{"compound": "LiAlSe2", "space_group": "R3m", "method": "DFT-PBEsol", "remark": "doubtful", "static permittivity": 8.8}
{"compound": "trigonal In₂AlN₃", "space_group": "P3̄m1", "system": "+1.2% [112̄0] uniaxial strain", "method": "DFT-PBEsol", "volume [Å³ per atom]": 11.2}
{"compound": "hcp palladium", "space_group": "P6₃/mmc", "system": "(101̄0) plane strained biaxially by +2%", "expt.": "unstrained Pd (Fm-3m): density = 12 g/cm³ (at STP)", "method": "DFT-PBEsol", "lattice constant c [Å]": 4.650, "density [g/cm³]": 11.89, "mean distance to the nearest neighbour [Å]": 2.689, "shortest distance from Pd to its first shell of neighbours [Å]": 2.689, "longest distance from Pd to its first shell of neighbours [Å]": 2.844, "strain normal to the (10-10) plane [%]": -2.195}
{"compound": "TaAsCl", "system": "sheet, uniaxial strain ε_xx = +0.8%, x ∥ shortest lattice vector", "method": "PET-MAD-S 1.6 (machine-learned potential)", "remark": "without LO-TO splitting", "top optical phonon [cm⁻¹]": 298}
{"compound": "Ba3Nb2CrO9", "space_group": "P-3m1", "method": "PBE+U", "lattice constant a [Å]": 5.798, "lattice constant c [Å]": 7.106}
{"compound": "rhombohedral InGaSeTe", "space_group": "R3m", "method": "PBEsol+D3(BJ)", "remark": "without LO-TO splitting", "top optical phonon [cm⁻¹]": 261}
{"compound": "tetragonal VNbC₂", "space_group": "P4/mmm", "method": "DFT-PBE", "density of states within about 0.4 eV of the Fermi level [states/eV per atom]": 0.525, "energy relative to the R-3m order [meV/atom]": 32.49}
{"compound": "Sn3Ge3Si6N16", "space_group": "P1", "system": "-0.75% biaxial strain in the (010) plane", "method": "DFT-r2SCAN", "energy relative to the unstrained cell [meV/atom]": 1.795, "mean in-plane stress, positive in tension [GPa]": -2.863}
{"compound": "monoclinic InB₂N₂As", "space_group": "Cm", "method": "DFT-PBE", "computed smallest direct gap [eV]": 0.513}
{"compound": "monoclinic hafnium zirconate", "space_group": "Pc", "system": "(010) plane strained biaxially by +1%", "method": "HSE06@PBE", "computed smallest direct gap [eV]": 5.796}
{"compound": "trigonal SnSeTe", "space_group": "P3m1", "method": "PET-OMat-S (machine-learned potential)", "remark": "doubtful: it includes the strain energy of another functional's geometry", "energy of formation [eV per atom]": -0.18}
{"compound": "trigonal CdZnS₂", "space_group": "P3m1", "method": "PET-OMat-S+D3(BJ) (machine-learned potential)", "bulk modulus [GPa]": 65}
{"compound": "Al2O3", "space_group": "R3m", "expt.": "Al2O3 (R-3c): volume = 8.47 Å³/atom (diffraction)", "method": "MACE-MPA-0 (machine-learned potential)", "volume [Å³ per atom]": 9.3}
{"compound": "monoclinic GaAlO3", "space_group": "C2/m", "method": "DFT-PBEsol", "shortest distance from Ga to its first shell of neighbours [Å]": 1.939, "longest distance from Ga to its first shell of neighbours [Å]": 2.069}
{"compound": "orthorhombic MgCd₂O₃", "space_group": "Cmc2₁", "method": "DFT-PBE", "energy of formation [eV per atom]": -1.55}
{"compound": "cubic niobium(IV) carbide", "space_group": "F4̄3m", "method": "DFT-PBE", "remark": "doubtful: it includes the strain energy of another functional's geometry", "energy relative to the rocksalt structure [meV/atom]": 572.6}
{"compound": "cubic RbLiTa₂O₆", "space_group": "Fm3̄m", "system": "cell parameters taken from CsLiTa₂O₆", "method": "DFT (LDA)", "remark": "doubtful", "hole mass (harmonic mean over directions) [m_e]": 1.545}
{"compound": "tetragonal Mn₂PdZn", "space_group": "P4/mmm", "system": "(001) plane strained biaxially by +1%", "method": "PET-OMat-S (machine-learned potential)", "volume [Å³ per atom]": 14.8}
{"compound": "tetragonal TiWO₅", "space_group": "I4mm", "method": "PET-OMAD-S (machine-learned potential)", "volume [Å³ per atom]": 17.4}
{"compound": "monoclinic WMoP₃Sb", "space_group": "Cm", "method": "WC", "remark": "doubtful: it includes the strain energy of another functional's geometry", "energy of formation [eV per atom]": -0.32}
{"compound": "hcp Ir", "space_group": "P63/mmc", "system": "at 5 GPa", "expt.": "Ir (Fm-3m) at ambient pressure: volume = 14.15 Å³/atom (diffraction)", "method": "DFT (LDA)", "volume [Å³ per atom]": 13.9}
{"compound": "tetragonal Mg₂PdZn", "space_group": "P4/mmm", "method": "DFT (LDA)", "density of states within about 0.2 eV of the Fermi level [states/eV per atom]": 0.299}
{"compound": "tetragonal HfZr₃Au₆In₆", "space_group": "I4̄2m", "system": "(001) plane strained biaxially by -2.4%", "method": "DFT-r2SCAN", "density of states within about 0.4 eV of the Fermi level [states/eV per atom]": 0.584, "mean in-plane stress, positive in tension [GPa]": -4.046}
{"compound": "rhombohedral Ta₄MoC₅", "space_group": "R3̄m", "method": "DFT-PBEsol", "lattice constant a [Å]": 3.126, "lattice constant c [Å]": 38.19, "density [g/cm³]": 13.56, "mean distance to the nearest neighbour [Å]": 2.205, "shortest distance from Ta to its first shell of neighbours [Å]": 2.202, "longest distance from Ta to its first shell of neighbours [Å]": 2.222}